Simulation summary

rock-salt cadmium(II) telluride | PBEsol+SOC | volume per atom 27.0 Å^3/atom [experiment: CdTe (F-43m): volume = 34.01 Å³/atom (diffraction)]
BaPd$_{2}$P$_{4}$ in I4/mmm | PBEsol | volume per atom 19.5 Å^3/atom
Ti4FeRu3Al8 in P-43m | AM05 | volume per atom 13.9 Å^3/atom
Cu$_{3}$S$_{2}$Cl$_{2}$ in I2$_{1}$3 | r2SCAN | volume per atom 20.4 Å^3/atom
Mn$_{4}$Ga$_{4}$AlIn$_{3}$ in Imm2 | r2SCAN (remark: not the ground state; doubtful) | volume per atom 18.8 Å^3/atom
Ag$_{2}$AlGaS$_{4}$ in C2/m | PET-OMAD-S (machine-learned potential) | volume per atom 19.6 Å^3/atom
Ta$_{2}$NbMo$_{13}$ in P4/mmm | r2SCAN | volume per atom 16.0 Å^3/atom
Gd2S3-type yttrium sesquioxide | HSE06 | volume per atom 12.7 Å^3/atom [experiment: Y2O3 (Ia-3): volume = 15.07 Å³/atom (298 K, diffraction)]
Ta$_{4}$Rh in I4/m | r2SCAN | volume per atom 17.1 Å^3/atom
Cs2CuMnI2Cl4 in Fmmm | r2SCAN | volume per atom 31.9 Å^3/atom
Y3Al3In2N8 in P2/m | PBEsol | volume per atom 12.1 Å^3/atom
FrRbO$_{4}$ in C2/m | r2SCAN+D3(BJ)-ATM | volume per atom 21.1 Å^3/atom